compound & symmetry & system & measured & theory & remark & result \\
\hline
GeBi$_4$Te$_7$ & P$\bar{3}$m1, trigonal & neutral Te$_{i}$ defect, 36-atom cell, from the pure elements & - & DFT-LDA & doubtful: it includes the strain energy of another functional's geometry & formation energy 0.6 eV \\
Nb$_2$Ti$_2$C$_3$N & I4/mmm, tetragonal & - & - & r2SCAN meta-GGA & - & density of states within about 0.4 eV of the Fermi level 0.305 states/eV per atom; energy of mixing from NbTiN2 and NbTiC2 in the P4/mmm structure -37.69 meV/atom \\
TiMoS$_4$ (titanium molybdenum sulfide) & P$\bar{1}$, triclinic & - & - & HSE03 & - & computed band gap 0.0 eV \\
Nb3VN4 & P-6m2 & - & - & LAK & - & density of states within about 0.4 eV of the Fermi level 0.233 states/eV per atom \\
InSbTe$_3$ & C2/m, monoclinic & - & - & PBE+D3(BJ) & - & formation energy -0.2 eV/atom \\
NbSiC$_2$ & P6$_3$mc, hexagonal & - & - & MACE-MPA-0 (machine-learned potential) & - & elastic constant C44 42.96 GPa \\
tin(II) bromide & Pnma, orthorhombic & - & a = 8.394, b = 4.237, c = 10.525 Å (X-ray powder diffraction, on the paper's own axes) & rev-vdW-DF2 & - & lattice constant a 8.466 Å; lattice constant b 4.201 Å; lattice constant c 10.46 Å \\
Ta$_2$Nb$_4$CN$_2$ & C2, monoclinic & Pb$_{Nb}$ defect (site 1 of 2), 25% Pb & - & GGA-PBE & - & density of states within about 0.4 eV of the Fermi level 0.473 states/eV per atom \\
AlGa3O6 & R3 & - & Al0.5Ga1.5O3 (alloy, monoclinic beta, C2/m): band gap = 5.15 eV (film, XPS energy loss onset) & HSE06@PBE & - & computed band gap 4.7 eV \\
ordered MgS$_{0.5}$Se$_{0.5}$ & R3m, rhombohedral & - & - & GGA-PBE & - & computed widest gap near the Fermi level 2.593 eV; computed gap between filled and empty levels 2.593 eV \\
Ga2Ta3 & P4/mbm & (100) surface, 6.8 Å film & - & optB88-vdW & - & density of states within about 0.2 eV of the Fermi level 0.758 states/eV per atom \\
cesium hexachloroiridate(IV) & Fm$\bar{3}$m, cubic & - & - & GGA-PBE & - & density of states within about 0.2 eV of the Fermi level 0.744 states/eV per atom; spin polarisation near the Fermi level -84.70 %; largest spin moment on one atom 0.557 μB \\